Computed values

| Compound | Space group | Case | Theory | Result | expt. |
|---|---|---|---|---|---|
| rhombohedral W2Fe3Al2 | R3m | Mn substitutional on Fe (Mn_Fe) (site 1 of 3), substitution level 1/12 | DFT (PBEsol) | unit cell dimension a 4.043 Å; c 19.60 Å; average distance from the impurity site to the 11 nearest atoms 2.570 Å; per-atom volume change ΔV/V0 0.245 % | - |
| hexagonal ordered W0.25Mo0.75S2 | P-6m2 | - | r2SCAN+D3(BJ) | unit cell dimension a 3.169 Å; c 24.68 Å | - |
| hexagonal Nb4AlSiC2 | P-6m2 | Ge substitutional on Si (Ge_Si), substitution level 1/4 | r2SCAN meta-GGA | unit cell dimension a 3.163 Å; c 13.19 Å; average distance from the impurity site to the 6 nearest atoms 2.688 Å; per-atom volume change ΔV/V0 0.380 % | - |
| trigonal NbMo2CrN4 | P3m1 | vanadium substitutional on Nb, substitution level 1/4 | r2SCAN meta-GGA | unit cell dimension a 2.813 Å; c 11.17 Å; average distance from the impurity site to the 6 nearest atoms 2.182 Å; per-atom volume change ΔV/V0 -1.273 % | - |
| rhombohedral KCd4As3 | R-3m | - | r2SCAN meta-GGA | unit cell dimension a 4.499 Å; c 36.19 Å | a = 4.471, c = 35.91 Å (200 K, diffraction) |
| Ba5Pt2In | Fmmm | Ge substituting for In, 1 in 4 | DFT (PBEsol) | unit cell dimension a 11.92 Å; length of lattice vector b 11.94 Å; c 15.68 Å; average distance from the impurity site to the 10 nearest atoms 3.623 Å; per-atom volume change ΔV/V0 -1.457 % | - |
| cubic NiCuAl2 | Fm-3m | - | r2SCAN meta-GGA | unit cell dimension a 5.809 Å; crystallographic density Dx 5.970 g/cm3; ⟨dNN⟩ 2.516 Å; shortest interatomic distance 2.516 Å | - |
| Ti4SnN2O | P-6m2 | - | r2SCAN meta-GGA | unit cell dimension a 3.063 Å; c 11.83 Å | - |
| Ag2HgSnSTe3 | Cm | Ge substituting for Sn, 1 in 4 | r2SCAN meta-GGA | unit cell dimension a 8.813 Å; length of lattice vector b 8.964 Å; c 7.631 Å; average distance from the impurity site to the 4 nearest atoms 2.540 Å; per-atom volume change ΔV/V0 -1.356 % | - |
| tetragonal Ba2IrCuO6 | I4/m | - | DFT (PBEsol) | unit cell dimension a 5.490 Å; c 8.682 Å; crystallographic density Dx 7.949 g/cm3; ⟨dNN⟩ 2.107 Å; mean nearest-neighbor distance dNN(O) 1.944 Å | - |
| M-type GdTaO4 | C2/c | Na substituting for Ta, 1 in 4 | DFT (PBEsol) | unit cell dimension a 7.309 Å; length of lattice vector b 11.04 Å; c 5.250 Å; average distance from the impurity site to the 4 nearest atoms 2.359 Å; per-atom volume change ΔV/V0 1.289 % | - |
| orthorhombic La2Pt4Al3Si | C222 | Ga substitutional on Pt (Ga_Pt) (site 3 of 3), substitution level 1/12 | r2SCAN meta-GGA | unit cell dimension a 6.177 Å; length of lattice vector b 6.096 Å; c 10.22 Å; average distance from the impurity site to the 5 nearest atoms 2.613 Å; per-atom volume change ΔV/V0 0.437 % | - |